crystal & symmetry & case & experiment & method & remark & result \\
\hline
K2O6BrCl & R3m & - & - & r2SCAN+D3(BJ)-ATM & - & average high-frequency dielectric constant 2.581; polarization-averaged long-wavelength refractive index 1.607; birefringence (n$_e$ − n$_o$) -0.130 \\
TiSe & Pnma & (001) surface, 6.2 Å film & - & DFT-PBE & - & electronic density of states near the Fermi level (within about 0.2 eV) 0.992 states/eV per atom \\
W2Mo & Fmmm & (001) surface, 13.4 Å film & - & DFT-r2SCAN & - & electronic density of states near the Fermi level (within about 0.2 eV) 0.553 states/eV per atom \\
ordered InSe$_{0.75}$S$_{0.25}$ & Cm, #8 & free-standing 2D crystal, 1 layer & - & PBE+D3(BJ) & - & calculated direct gap E$_g$,dir 1.803 eV \\
FeB-type lanthanum monosilicide(010) & - & 7.9 Å film & - & DFT-PBEsol & - & work function 2.94 eV \\
ZrTiO4 & Pmc21 & neutral O vacancy (next to 1 Ti and 2 Zr), 24-atom cell & undoped ZrTiO4 (alloy, Pbcn): band gap = 3.65 eV (diffuse reflectance at room temperature) & DFT-r2SCAN & - & calculated widest band gap in the vicinity of the Fermi level 2.355 eV; calculated gap between the highest occupied and lowest unoccupied levels 0.753 eV \\
B$_4$RuZn & Pmm2, #25 & neutral V$_{B}$ center (site 2 of 2), 24-atom cell, from the pure elements & - & DFT-PBE & - & E$_{form}$ 0.72 eV \\
HfTeS2 & P21/m & - & - & PET-OMat-S (machine-learned potential) & doubtful: it includes the strain energy of another functional's geometry & E$_{form}$ -1.03 eV per atom \\
ordered Cd$_{0.2}$Zn$_{0.8}$S & I-4m2, #119 & - & - & Stillinger-Weber (force field) & - & lowest Γ-point phonon frequency excluding acoustic modes (imaginary reported as negative) 55.95 cm-1 \\
InScZnO4 & R3m & - & - & DFT-PBEsol & - & elastic constant C$_{13}$ 99.75 GPa; elastic constant C$_{33}$ 232.6 GPa; elastic constant C$_{44}$ 51.30 GPa; ν$_H$ 0.351; polycrystalline longitudinal sound velocity 6.506 km/s; transverse elastic wave velocity in the polycrystal 3.118 km/s \\
AlC$_2$GaMn$_6$ & Fm-3m, #225 & - & - & MACE-MPA-0 (machine-learned potential) & - & G$_{Hill}$ 95.46 GPa; isotropic Young's modulus in the Voigt–Reuss–Hill (VRH) scheme 239.8 GPa; highest zone-center phonon frequency of the computed cell 609.7 cm-1; ΔH$_{mix}$ relative to Mn$_3$AlC (Pm-3m) and Mn$_3$GaC (Pm-3m) 4.871 meV atom⁻¹; ν$_H$ 0.256; polycrystalline longitudinal sound velocity 6.672 km/s \\
Na2AgCuI4 & P-42m & - & - & DFT-PBE & - & hole effective mass (harmonic mean over directions) 1.240 m_e; G$_{Hill}$ 3.58 GPa; isotropic Young's modulus in the Voigt–Reuss–Hill (VRH) scheme 10.07 GPa; highest zone-center phonon frequency of the computed cell 159.5 cm-1 \\